First-principles data

zinc-blende GaN (#216) was studied in HSE06, where its computed direct band gap equals 3.232 eV. As measured, GaN (F-43m) has a band gap of 3.23 eV (zincblende, 298 K).
Within GFN1-xTB (tight binding), hexagonal AgCl (#186) is found to have an atomic volume of 27.7 Å^3/atom. When AgCl (Fm-3m) is measured, the volume is 21.33 Å³/atom (diffraction).
Within MACE-MPA-0 (machine-learned potential), tetragonal TiSiO4 (#113) (remark: without LO-TO splitting) is found to have an ω_max(Γ) of 861 1/cm.
Within AM05, orthorhombic HfSi2O6 (#21) is found to have a computed energy band gap of 5.10 eV.
Within PBEsol, perovskite LaLuO3 is found to have a lattice parameter along the a axis of 5.974 angstrom, a b lattice parameter of 8.315 angstrom, a lattice constant c of 5.778 angstrom, a ρ of 8.374 g/cc, a mean NN distance of 2.226 angstrom and a shortest bond length from Lu to its first coordination sphere of 2.188 angstrom.
trigonal MgCdZn2S4 (#156) (-3% uniaxial strain along [0001]) was studied in PBEsol, where its harmonic average of the effective mass of holes over crystal directions equals 0.469 m_e, its strain energy equals 5.054 meV atom⁻¹ and its uniaxial stress (tension positive) equals -2.507 GPa.
Within PBEsol, orthorhombic V4CN3 (#65) is found to have an atomic volume of 8.5 Å^3/atom.
Within WC, Sr2Ta2Ir4Ga (C2/m) is found to have a computed energy band gap of 0.00 eV.
Within r2SCAN+rVV10, 2H-MoTe2 (P63/mmc) (+1.5% uniaxial strain along [11-20], other dimensions held) is found to have a strain energy of 2.057 meV atom⁻¹ and a uniaxial stress (tension positive) of 1.805 GPa.
Al5Sb3As2 (I-4m2) was studied in PBE, where its atomic volume equals 27.4 Å^3/atom.
Within r2SCAN+D4, SiC (Pmma) (at 2 GPa) is found to have a near-Fermi-level density of states (DOS, window half-width ≈ 0.2 eV) of 0.181 states/eV per atom and a mean Fermi velocity ⟨vF⟩ of 8.813 10⁵ m/s.
Within PBE, wurtzite AlSb (P63mc) is found to have a lowest zone-center optical phonon frequency (negative if imaginary) of 47.38 1/cm.
Within SevenNet-0 (machine-learned potential), hexagonal VMnZnAl9 (#187) is found to have a shear modulus (VRH average) of 18.26 GPa, a modulus of elasticity (Hill average) of 51.34 GPa, an elastic stiffness c11 of 147.4 GPa, an elastic stiffness c12 of 88.62 GPa, an elastic stiffness c13 of 67.22 GPa and an elastic stiffness c33 of 102.6 GPa.
Within LDA, rhombohedral PbMn4SeTe4 (#160) is found to have a near-Fermi-level density of states (DOS, window half-width ≈ 0.2 eV) of 0.518 states/eV per atom, a spin polarisation of the electronic states near the Fermi level of -60.68 % and a maximum local spin moment of 4.794 μB.
Within PBE, HgMnS2 (Cm) (-2.4% biaxial strain in the (001) plane) is found to have a d_max from S to its first coordination shell of 2.571 angstrom and a strain perpendicular to the (001) plane of 2.037 %.
hexagonal Al4B4N4As3P (#187) (+4.5% biaxial strain in the (0001) plane, other dimensions held) was studied in PBE+D3(BJ), where its mean NN distance equals 1.932 angstrom, its shortest bond length from As to its first coordination sphere equals 1.949 angstrom and its d_max from As to its first coordination shell equals 1.975 angstrom.